DFT results

With vdW-DF-cx, we obtain for α-nitrogen [#205] (remark: without LO-TO splitting) a top zone-centre optical mode of 2259 cm^-1. Measurements on it find a highest zone-centre phonon of 2328 cm⁻¹ (Raman).
With HSE06+D3, we obtain for monoclinic chlorine (Cl) [#14] (under 4.5 GPa pressure) (remark: without LO-TO splitting) a top zone-centre optical mode of 541 cm^-1. Experiment gives Cl (Cmce) at ambient pressure a highest zone-centre phonon of 539 cm⁻¹ (Raman spectroscopy).
With r2SCAN+D3(BJ), we obtain for rhombohedral SeTe<sub>2</sub> [#160] ((0001) biaxial strain, ε = +2.4%) (remark: without LO-TO splitting) a top zone-centre optical mode of 192 cm^-1.
Calculations on Mg2ZnCdHf2O8 [Imm2] (on the lattice of Mg2ZnCdPt2O8) with PBE0 (remark: without LO-TO splitting) yield a top zone-centre optical mode of 750 cm^-1.
With SevenNet-0 (machine-learned potential), we obtain for tetragonal MoTi<sub>2</sub>Zn<sub>3</sub> [#123] (remark: without LO-TO splitting) a top zone-centre optical mode of 263 cm^-1.
Calculations on tetragonal CuK<sub>4</sub>O<sub>2</sub>RbS [#123] with HISS+SOC (remark: without LO-TO splitting) yield a top zone-centre optical mode of 653 cm^-1.
Calculations on LaCoBN [P4/nmm] with DFT-r2SCAN (remark: without LO-TO splitting) yield a top zone-centre optical mode of 908 cm^-1.
Calculations on orthorhombic Pt<sub>5</sub>Ti [#65] with DFT-PBEsol (remark: without LO-TO splitting) yield a top zone-centre optical mode of 235 cm^-1.
With DFT-PBEsol, we obtain for orthorhombic AlGaN<sub>3</sub>Sc [#44] (+0.75% axial strain in the [010] direction) (remark: without LO-TO splitting) a top zone-centre optical mode of 636 cm^-1.
With DFT (LDA), we obtain for stannite Cu2HgGeTe4 [I-42m] (remark: without LO-TO splitting) a top zone-centre optical mode of 222 cm^-1.
Calculations on K2NaH2F [Cm] with DFT-PBEsol (remark: without LO-TO splitting) yield a top zone-centre optical mode of 878 cm^-1.
Calculations on cubic Al<sub>2</sub>MnV [#216] with SG4 (remark: without LO-TO splitting) yield a top zone-centre optical mode of 423 cm^-1.
With DFT-PBEsol, we obtain for tetragonal ClLuO<sub>4</sub>Sb<sub>2</sub> [#123] ((100) biaxial strain, ε = +0.8%) (remark: without LO-TO splitting) a top zone-centre optical mode of 555 cm^-1.
With rVV10, we obtain for rhombohedral carbon disulphide (CS<sub>2</sub>) [#167] (remark: without LO-TO splitting) a top zone-centre optical mode of 1518 cm^-1. As measured, CS2 (Cmce) has a highest zone-centre phonon of 1530 cm⁻¹ (ATR infrared).
With DFT-PBEsol, we obtain for hexagonal AlCaOSb [#186] (remark: without LO-TO splitting) a top zone-centre optical mode of 756 cm^-1.
Calculations on rhombohedral germanium monoselenide (GeSe) [#166] with r2SCAN+rVV10 (remark: without LO-TO splitting) yield a top zone-centre optical mode of 258 cm^-1. Experimentally, GeSe (gamma, hexagonal layered, P63mc) has a highest zone-centre phonon of 269 cm⁻¹ (Raman spectroscopy).
With r2SCAN+D3(BJ), we obtain for trigonal Hf<sub>2</sub>S<sub>2</sub>Se<sub>4</sub>Sn [#156] (under uniaxial strain of +2% in the [11-20] direction, other dimensions fixed) (remark: without LO-TO splitting) a top zone-centre optical mode of 324 cm^-1.
Calculations on RbCaCO3F [P-6m2] (on the lattice of RbSrCO3F) with r2SCAN+D3(BJ) (remark: without LO-TO splitting) yield a top zone-centre optical mode of 1447 cm^-1.
Calculations on cubic CdF<sub>6</sub>Tl<sub>2</sub>Zn [#225] (lattice fixed to that of Cs<sub>2</sub>CdZnF<sub>6</sub>) with DFT-PBEsol (remark: without LO-TO splitting) yield a top zone-centre optical mode of 445 cm^-1.
Calculations on orthorhombic GeNO<sub>2</sub>Sc [#74] with DFT-PBEsol (remark: without LO-TO splitting) yield a top zone-centre optical mode of 747 cm^-1.
Calculations on trigonal Cd<sub>3</sub>SSe<sub>2</sub> [#156] with Stillinger-Weber (force field) (remark: without LO-TO splitting) yield a top zone-centre optical mode of 366 cm^-1.
With DFT-HSE06, we obtain for trigonal Cu<sub>2</sub>Se<sub>2</sub>Sr [#164] (remark: without LO-TO splitting) a top zone-centre optical mode of 183 cm^-1.
Calculations on SrPdGa [P-6m2] with DFT-PBEsol (remark: without LO-TO splitting) yield a top zone-centre optical mode of 198 cm^-1.
Calculations on B2 RuAl [Pm-3m] (-4.5% uniaxial strain along [111], other dimensions held) with DFT-r2SCAN (remark: without LO-TO splitting) yield a top zone-centre optical mode of 399 cm^-1.